| crystal | space group | case | theory | remark | result | measured |
|---|---|---|---|---|---|---|
| trigonal LaCaCu2Ga2 | P-3m1 | with the lattice vectors of SrCaCu2Ga2 | HSE06 | - | density of electronic states g(E) within roughly 0.2 eV on either side of the Fermi level 0.639 states/eV per atom | - |
| rhombohedral Zr2N | R-3m | - | HISS | - | density of electronic states g(E) within roughly 0.2 eV on either side of the Fermi level 0.573 states/eV per atom; average Fermi velocity 4.826 10⁵ m/s | - |
| hexagonal Zr2Cd | P63/mmc | - | r2SCAN | - | formation energy 0.0 eV/atom | - |
| TiNBr | Pmmn | on the lattice of HfNBr | TASK | - | computed direct band gap 0.982 eV | - |
| Zn2GaAl3O8 | R-3m | - | r2SCAN | - | cell volume per atom 10 Å3/atom | - |
| α-As2Te3 | - | (001) plane strained biaxially by -2% | r2SCAN+D4+SOC | - | cell volume per atom 29 Å3/atom | unstrained As2Te3 (C2/m): volume 28.35 Å³/atom (300 K, diffraction) |
| monoclinic SbS2 | C2/m | (001) plane strained biaxially by +0.5% | r2SCAN+rVV10+SOC | - | computed direct band gap 0.943 eV | - |
| Ag5BrI4 | I4/mmm | +2% biaxial strain in the (110) plane, other dimensions held | AM05 | - | computed electronic band gap 0.7 eV | - |
| PdNi2In | P4/mmm | - | r2SCAN | - | mass density 10.15 g/cm3; avg. NN distance rNN 2.687 Å; unit-cell edge length a 3.835 Å; c 3.764 Å; mean distance between the indium site and the 12 closest atoms 2.695 Å | - |
| tetragonal SrIr2As2 | I4/mmm | - | PET-MAD-S 1.6 (machine-learned potential) | without LO-TO splitting | top zone-centre optical mode 254 1/cm | - |
| tetragonal Ag2CuAsTe4 | I-4 | (110) plane strained biaxially by +2% | TM | - | density of electronic states g(E) within roughly 0.2 eV on either side of the Fermi level 0.295 states/eV per atom | - |
| Bi2Te2O7 | C2/m | -2% uniaxial strain along [100] | PET-MAD-S 1.6+D3(BJ) (machine-learned potential) | - | elastic strain energy 2.387 meV per atom; uniaxial tensile stress (negative in compression) -2.304 GPa | - |